DFT results

- SnGeSc2S5 (R3m): r2SCAN+rVV10 lowest zone-centre optic mode frequency (negative when imaginary) 21.68 1/cm
- InAg3 (Pmmm): LAK density of states within about 0.2 eV of the Fermi energy 0.270 states/eV per atom, mean magnitude of the group velocity on the Fermi surface 12.03 10⁵ m/s
- Hf4NiZn (Cmmm): AM05 (remark: doubtful: it includes the strain energy of another functional's geometry) enthalpy of formation -0.2 eV atom⁻¹
- ordered Si0.75Sn0.25 (Pm-3m): SevenNet-0 (machine-learned potential) cell volume per atom 18 Å3/atom
- SrCoO6Cl (P312): PBEsol+U (remark: without LO-TO splitting) highest optical phonon frequency at Γ 730 1/cm
- K3ClBr2 (P-3m1), pressurized to 0.5 GPa: PBEsol (remark: without LO-TO splitting) highest optical phonon frequency at Γ 171 1/cm
- ordered Hf0.5Zr1.5Au (P4mm): r²SCAN lowest zone-centre optic mode frequency (negative when imaginary) 58.84 1/cm
- CsCl-type LuHg: PBEsol cell volume per atom 23 Å3/atom; vs observed: volume = 23.46 Å³/atom (diffraction)
- Pt2RhCu3 (P4/mmm): r²SCAN orientationally averaged ρλ figure of merit 7.035 10⁻¹⁶ Ω m², basal-plane resistivity scaling figure of merit (ρ0λ) 5.967 10⁻¹⁶ Ω m², product of resistivity and electron mean free path along the c direction 10.96 10⁻¹⁶ Ω m²
- AuIrO2 (P6_3/mmc): LDA+U cell volume per atom 13 Å3/atom
- Zr3Pd4BiAs3 (I222): HSE06 cell volume per atom 21 Å3/atom
- LiCdPSe4 (I-4): PBEsol cell volume per atom 26 Å3/atom